Simulation summary

Calculations on Ba1 Mn1 Sb2 (space group I4/mmm) (+2% isotropic strain within the (001) plane) with DFT (PBEsol) yield a V/N of 29 Å3/atom. Experimentally, unstrained Ba1 Mn1 Sb2 (I4/mmm) has a volume of 31.22 Å³/atom (diffraction).

With r2SCAN meta-GGA, we obtain for Ca2 H4 Ni1 (space group Cmmm) a V/N of 12 Å3/atom.

With DFT (PBE), we obtain for SrPbTi2O6 (space group Cmcm) a V/N of 12 Å3/atom.

With PET-OMAD-S+D3(BJ) (machine-learned potential), we obtain for ordered AlSe<sub>0.75</sub>S<sub>0.25</sub> (space group P3m1) a V/N of 23 Å3/atom.

With DFT (PBE), we obtain for Ba3Ti2SnO9 (space group Cmmm) a V/N of 14 Å3/atom.

With rev-vdW-DF2, we obtain for C5 Ge3 Si4 Sn4 (space group P3m1) (-1.2% isotropic strain within the (0001) plane) a V/N of 17 Å3/atom.

Calculations on lithium zinc thiophosphate (space group I-4) (at 0.5 gigapascals) with PET-OMat-S (machine-learned potential) yield a V/N of 22 Å3/atom. Measurements on LiZnPS4 (I-4) at ambient pressure find a volume of 20.96 Å³/atom (diffraction).

Calculations on Mo4SSe7 (space group P3m1) with rev-vdW-DF2 yield a V/N of 20 Å3/atom.